[PBEsol] Ge2HfZrO6 (P4/mmm, #123): V/N = 13.5 Å³/atom
[PET-OMat-S (machine-learned potential)] Co2PtPd (Pmmm, #47), +1.5% biaxial strain in the (001) plane: V/N = 13.7 Å³/atom
[MACE-MPA-0 (machine-learned potential)] Ag2CdSiSe4 (I-4, #82): V/N = 26.6 Å³/atom
[SevenNet-l3i5 (machine-learned potential)] CdZn3SSe3 (R3m, #160): V/N = 24.2 Å³/atom
[r2SCAN] ordered Mg0.25Zn0.75O (Cm, #8): V/N = 11.9 Å³/atom
[PET-OMat-S (machine-learned potential)] Ta3Co8Al (R3m, #160), at 15 GPa: V/N = 11.7 Å³/atom
[PET-MAD-S 1.6 (machine-learned potential)] ordered Zr0.5Hf0.5Se2 (P-4m2, #115), at 0.5 GPa: V/N = 24.1 Å³/atom
[PET-OMat-S (machine-learned potential)] MgLa2WO6 (R-3, #148): V/N = 13.1 Å³/atom
[PBE] Lu4RuCo6Ge6 (Im-3m, #229): V/N = 15.3 Å³/atom
[PBE] Al3As2Sb (P3m1, #156): V/N = 25.8 Å³/atom
[PBEsol] CuInO2 (copper indium oxide) (P4mm, #99): V/N = 12.1 Å³/atom; vs experiment: CuInO2 (R-3m): volume = 13.60 Å³/atom (diffraction)
[LDA] ordered Sn0.5Ge0.5Te2 (Cmc2_1, #36): V/N = 28.7 Å³/atom
[AM05] NaCl-type stannous selenide: V/N = 26.4 Å³/atom; vs experiment: volume = 27.27 Å³/atom (diffraction)
[PET-OMat-S+D3(BJ) (machine-learned potential)] β-Y2Si2O7 (C2/m): V/N = 13.1 Å³/atom; vs experiment: volume = 12.92 Å³/atom (280 K, diffraction)
[PET-OMAD-S (machine-learned potential)] TiSO5 (Pnma, #62), -1.6% biaxial strain in the (100) plane: V/N = 13.4 Å³/atom; vs experiment: unstrained TiSO5 (Pnma): volume = 12.95 Å³/atom (298 K, diffraction)
[PET-MAD-S 1.6 (machine-learned potential)] alpha-tungstia (P4/nmm, #129): V/N = 13.9 Å³/atom; vs experiment: volume = 13.83 Å³/atom (diffraction)